Computed values

monoclinic Ga$_2$SeTe$_2$ in Cc, no. 9, (010) in-plane biaxial strain of -1.5%
functional: HSE
calculated direct gap E$_g$,dir: 1.895 eV
expt.: unstrained Ga2SeTe2 (defect zincblende with ordered vacancy planes, F-43m): band gap = 1.22 eV (optical transmission and reflectance)